First-principles data

Calculations on AcGaSi [I4_1md, tetragonal] with r2SCAN yield a heat of formation of -0.71 eV/atom.

Calculations on CsLi4Pt8 [P-6m2, hexagonal] with PBE yield a magnetization M of 0.00 Bohr magnetons per atom.

With HSE06 with PBEsol spin-orbit and vibrational shifts, we obtain for Cu2O (dopant: Na, doping density: 10^17.1/cm³, growth: 900 °C at anion share 0.62) an acceptor ionization energy of 0.145 eV.

With HSE06 with charged-cell correction, we obtain for 4H-SiC:Al ([Al] = 10^20.2 cm⁻³, growth temperature 1900 °C, anion share 0.8) an acceptor ionization energy of 0.213 eV.

Calculations on alpha-indium(III) iodate with HSE06+D3 yield a cell volume per atom of 15.6 Å3/atom. Measurements on it find a volume of 15.97 Å³/atom (293 K, diffraction).

With HSE06, we obtain for LiTiON [P-3m1, trigonal] a calculated band gap Eg of 2.07 eV.

With r²SCAN+rVV10, we obtain for Li3AlSe3 [P2221] a cell volume per atom of 20.7 Å3/atom.

Calculations on zinc borate phosphate [Cm, monoclinic] with r2SCAN yield a magnetization M of 0.00 Bohr magnetons per atom.

With r²SCAN+U ΔSCF, scaled to measurement, we obtain for Na3B7O12 [I-43d, cubic] an estimated lowest Eu²⁺ 4f→5d absorption energy of 2.82 eV.

With r²SCAN+rVV10, we obtain for AuCl [I41/amd] a heat of formation of -0.31 eV/atom. Measurements on it find a formation enthalpy of -35 kJ/mol (298 K, thermochemical tables).

With r2SCAN, we obtain for LuCu2ScO4 [Pnnm, orthorhombic] (spin-paired calculation) a density ρ of 6.28 g cm⁻³ and a cohesive energy of 6.01 eV/atom.

Calculations on Pd2B2O [I4/mmm, tetragonal] with PBE yield a cell volume per atom of 14.2 Å3/atom.

Calculations on NbOBr2 [C2] with HSE06 yield a calculated band gap Eg of 1.81 eV.

Calculations on Rh3AsTe3 [Cm] (no spin) with r2SCAN yield a calculated band gap Eg of 0.00 eV.

With r²SCAN+rVV10, we obtain for NaYMgCl6 [R3, rhombohedral] a magnetization M of 0.00 Bohr magnetons per atom.

Calculations on the (1 0 0) face of cadmium gallium sulfide [I-4, tetragonal] with r²SCAN+rVV10 yield an ionisation potential from a semi-local functional of 7.45 eV and an electron affinity (semilocal DFT) of 4.62 eV.

With PBE, we obtain for the (1 1 1) face of yttrium hexaboride [Pm-3m, cubic] a vacuum work function of 4.24 eV. As measured, YB6 (Pm-3m) has a work function of 2.22 eV (thermionic emission).

With VASP (PBEsol), we obtain for ZnTe (dopant: Li, doping density: 10^18.3/cm³, growth: 1000 °C at anion share 0.95) a log₁₀ of the hole density in cm⁻³ of 19.45, an acceptor ionization energy of 0.0447 eV and a chemical-potential supersaturation of -0.834 eV.

With r²SCAN+rVV10, we obtain for Be3Ga7AlI16 [P1, triclinic] a cell volume per atom of 35.4 Å3/atom.

With r²SCAN+rVV10, we obtain for Be3Te2I2 [I-42d, tetragonal] a cell volume per atom of 25.9 Å3/atom.

With rev-vdW-DF2, we obtain for TlAc2I2 [R-3m, rhombohedral] a magnetization M of 0.00 Bohr magnetons per atom.

Calculations on (Cu, Cl)-codoped ZnTe (10^15.87 and 10^16 cm⁻³, respectively) grown at 475 °C and an anion share of 0.45 with our DFT code (r²SCAN) yield a log₁₀ of the hole density in cm⁻³ of 16.47, an acceptor ionization energy of 0.0873 eV, a log10 dopant solubility [cm^-3] of 18.76 and a chemical-potential supersaturation of 0.253 eV.

With VASP (PBEsol), we obtain for MoTe2 (dopant: Sb, doping density: 10^18/cm³, growth: 650 °C at anion share 0.3) (remark: in holes, at the solubility limit) a log10 doping limit (cm⁻³) of 18.45.

With VASP (PBEsol with hybrid band edges), we obtain for a crystal of GaSb with beryllium doping of 10^19.75 per cm³, thermally annealed at 550 °C following 700 °C growth at anion share 0.9 under hydrogen at 10^−0.5 bar (remark: in holes, at the solubility limit) a log10 doping limit (cm⁻³) of 20.09.